{"compound": "C22F14", "space_group": "P21/c", "system": "-1% biaxial strain in the (010) plane", "method": "HSE12", "calculated min. direct gap [eV]": 1.312, "directionally averaged hole effective mass (harmonic mean) [m₀]": 2.860, "experimental value": "C22F14 (P21/c): optical gap 1.78 eV (film, spectroscopic ellipsometry)"}
{"compound": "PbCd2STe2", "space_group": "Imm2", "system": "+1.5% biaxial strain in the (001) plane", "method": "DD-PBE0", "calculated VBM–CBM gap [eV]": 1.60}
{"compound": "HfNiGe", "space_group": "P21/m", "method": "DFT (r2SCAN)", "energy per atom referenced to the Pnma structure [meV per atom]": 4.77}
{"compound": "Nb9AsO25", "space_group": "P4/n", "system": "-1.5% uniaxial strain along [110]", "method": "DFT (r2SCAN)", "volume [Å³ per atom]": 13.4}
{"compound": "Sr2NCl", "space_group": "R-3m", "method": "PET-OMat-S (machine-learned potential)", "remark": "without LO-TO splitting", "highest Γ-point phonon frequency [cm⁻¹]": 365}
{"compound": "VSe2", "space_group": "P63mc", "method": "r2SCAN+D3(BJ)", "net magnetic moment μ [μB per atom]": 0.33}
{"compound": "Bi2GeO5", "space_group": "Cmc21", "method": "TASK", "calculated VBM–CBM gap [eV]": 3.89, "experimental value": "Bi2GeO5 (orthorhombic, Cmc21): optical gap 3.35 eV (powder, nanostructure, from absorption edge near 370 nm, nanosheet microflowers, UV-vis diffuse reflectance)"}
{"compound": "MnSn6", "space_group": "Cmcm", "method": "PBEsol+DMFT", "largest local d moment surviving at long times in the paramagnet [μB]": 3.257, "max. d-shell μ_inst [μB]": 3.462}
{"compound": "Y2C electride", "space_group": "R-3m", "system": "+3.38% shear strain between [11-20] and [0001]", "method": "DFT (r2SCAN)", "density of states N(E) averaged over approximately EF ± 0.2 eV [states/eV per atom]": 0.756, "mean Fermi speed [10⁵ m/s]": 2.254, "strain energy [meV per atom]": 1.234, "shear stress τ [GPa]": 0.498}
{"compound": "LaAl2Si2", "space_group": "P-3m1", "method": "hybrid DFT (HSE06)", "calculated VBM–CBM gap [eV]": 0.00}
{"compound": "CoPS", "space_group": "P21/c", "method": "mBEEF", "median energy of optical excitations [eV]": 3.775}
{"compound": "AuCu2GaTe4", "space_group": "Fmm2", "method": "DFT (r2SCAN)", "calculated VBM–CBM gap [eV]": 0.00}
{"compound": "Mg5Y", "space_group": "P6/mmm", "method": "hybrid DFT (HSE06)", "density of states N(E) averaged over approximately EF ± 0.2 eV [states/eV per atom]": 0.351}
{"compound": "Nb2CoIrNi8", "space_group": "P-4m2", "method": "DFT (r2SCAN)", "remark": "doubtful: two programs disagree under PBEsol", "net magnetic moment μ [μB per atom]": 0.35}
{"compound": "LuZrN2", "space_group": "P4/mmm", "method": "PET-OMat-S (machine-learned potential)", "arithmetic mean of the Voigt and Reuss shear moduli [GPa]": 149.7, "Young's modulus (Voigt–Reuss–Hill average) [GPa]": 361.9, "elastic stiffness coefficient c11 [GPa]": 393.9, "elastic stiffness coefficient c12 [GPa]": 133.2, "elastic stiffness coefficient c13 [GPa]": 92.69, "elastic stiffness coefficient c33 [GPa]": 438.7}
{"compound": "Cu2CdSnSeTe3", "space_group": "Ama2", "method": "DFT (PBEsol)", "volume [Å³ per atom]": 28.1}
{"compound": "MgCd5S3Te3", "space_group": "P3m1", "system": "on the lattice of MgHg5S3Te3", "method": "DFT (r2SCAN)", "average nearest-neighbor distance [Å]": 2.616, "mean bond length between the Cd site and its 4 nearest neighbours [Å]": 2.712}
{"compound": "alpha-quartz SiO2", "space_group": "P3221", "method": "DFT (PBEsol)", "remark": "doubtful: the differences between the cells may be largely numerical noise or rounding", "CBM effective mass [m₀]": 0.50, "experimental value": "SiO2 (amorphous): electron mass 0.5 m_e (film, tunnelling effective mass, thermally grown thin oxide, Fowler-Nordheim tunnelling)"}
{"compound": "La2Ni2SnSiAs2", "space_group": "P4mm", "system": "-1% biaxial strain in the (001) plane", "method": "hybrid DFT (HSE06)", "calculated VBM–CBM gap [eV]": 0.00}
{"compound": "U2PtC2", "space_group": "I4/mmm", "method": "DFT (PBEsol)", "transverse elastic wave velocity in the polycrystal [km/s]": 1.897, "elastic Debye temperature θD [K]": 258.0}
{"compound": "TaFeGa5", "space_group": "P4/mmm", "system": "-1.5% biaxial strain in the (001) plane", "method": "DFT (PBEsol)", "optical reflectance for 589 nm light [%]": 51.53, "n(589 nm)": 3.250, "absorption index k at 589 nm": 2.959, "n(193 nm)": 1.371, "absorption index k at 193 nm": 3.110}
{"compound": "ordered Zn0.75Hg0.25S0.5Se0.5", "space_group": "R3m", "method": "DFT (r2SCAN)", "volume [Å³ per atom]": 22.7}
{"compound": "Rb3SbF6", "space_group": "R3", "method": "DFT (r2SCAN)", "enthalpy of formation [eV/atom]": -2.82}
{"compound": "AsOF", "space_group": "Cc", "system": "at 4 GPa", "method": "DD-RSH-CAM", "calculated min. direct gap [eV]": 7.133}
{"compound": "ordered ScTa0.5Nb0.5O4", "space_group": "Pnc2", "method": "MACE-MPA-0 (machine-learned potential)", "wavenumber of the lowest-lying optical phonon at the Brillouin zone centre (negative if imaginary) [cm⁻¹]": 72.26}
{"compound": "Ga4AlInN6", "space_group": "Cmmm", "system": "+1.6% uniaxial strain along [001]", "method": "GFN1-xTB (tight binding)", "strain energy [meV per atom]": 1.691, "uniaxial stress (tension positive) [GPa]": 2.928}
{"compound": "Ca2MgPd4Al3", "space_group": "P-4m2", "method": "DFT (r2SCAN)", "enthalpy of formation [eV/atom]": -0.77}
{"compound": "Nb4Co3Ni3Ga2", "space_group": "Pm", "method": "DFT (r2SCAN)", "calculated VBM–CBM gap [eV]": 0.00}
{"compound": "Cr5B3", "space_group": "I4/mcm", "system": "+0.75% biaxial strain in the (001) plane", "method": "hybrid DFT (HSE06)", "volume [Å³ per atom]": 8.9, "experimental value": "unstrained Cr5B3 (I4/mcm): volume 9.18 Å³/atom (diffraction)"}
{"compound": "RhCo2Cu2Al", "space_group": "Imm2", "method": "hybrid DFT (HSE06)", "net magnetic moment μ [μB per atom]": 0.78}
{"compound": "ordered Zr0.5Ti0.5O2", "space_group": "P-421m", "system": "+2% uniaxial strain along [001]", "method": "DFT (PBEsol)", "volume [Å³ per atom]": 11.6}
{"compound": "Ca2GeO4", "space_group": "Ama2", "system": "on the lattice of Sr2GeO4", "method": "hybrid DFT (HSE06)", "calculated VBM–CBM gap [eV]": 4.59}